DFT results

tetragonal strontium oxide in P4/nmm, No. 129 by B3LYP -> theoretical Eg 5.4 eV [experimental value: SrO (rocksalt, Fm-3m): band gap 6.1 eV (powder, O K-edge XES and XAS)]
orthorhombic As1 Cu2 In4 Sb1 Te4 in C222, No. 21 by mBEEF -> cell volume per atom 31 A^3/atom